Simulation summary

We ran hybrid DFT (HSE06) on K2FeH5 in Cm and found that its theoretical direct band gap is 2.79 eV.

When SrNiCo2O6 in P-1, no. 2 is calculated with r2SCAN+U, the theoretical direct band gap is 0.78 eV.

When TlAuS2 in P4/mbm, no. 127 is calculated with hybrid DFT (HSE06), the theoretical direct band gap is 1.28 eV.

We ran hybrid DFT (HSE06) on CuHS in P2_13, no. 198 and found that its theoretical direct band gap is 3.36 eV.

We ran r2SCAN+U on iron oxyhydroxide (FeO(OH)) in Cc, no. 9 and found that its theoretical direct band gap is 3.36 eV.

We ran DFT (r2SCAN) on calcium scandium silicate garnet and found that its theoretical direct band gap is 4.77 eV.

We ran DFT (PBE) on magnesium ditelluride (MgTe2) in Pnnm, no. 58 and found that its theoretical direct band gap is 0.74 eV.

We ran hybrid DFT (HSE06) on Cs2CaBr4 in I4/mmm, no. 139 and found that its theoretical direct band gap is 5.73 eV.

When Ca3VN3 in Cmcm, no. 63 is calculated with hybrid DFT (HSE06), the theoretical direct band gap is 1.89 eV.

We ran r2SCAN+rVV10 on SrBiO2Cl in P21/m (no spin) and found that its theoretical direct band gap is 4.05 eV. Experiment gives SrBiO2Cl (Cmcm) a band gap of 3.5 eV (powder).

We ran hybrid DFT (HSE06) on KCaBiI6 in P312 and found that its theoretical direct band gap is 3.23 eV.

We ran hybrid DFT (HSE06) on MgZnB4C4 in P2/m and found that its theoretical direct band gap is 2.03 eV, its ρ_calc is 3.27 g/cm^3 and its ΔE vs. competing phases is 127 meV per atom.

When DyHO in Pnma is calculated with hybrid DFT (HSE06) (remark: 4f levels left out), the theoretical direct band gap is 4.71 eV.

We ran hybrid DFT (HSE06) on K2Sr2NF3 in R-3m, no. 166 and found that its theoretical direct band gap is 2.44 eV.

We ran hybrid DFT (HSE06) on RbCuCl2 in C2/m, no. 12 and found that its theoretical direct band gap is 4.91 eV.

When LiIrNbO6 in P4_2nm, no. 102 is calculated with DFT (r2SCAN), the theoretical direct band gap is 0.73 eV.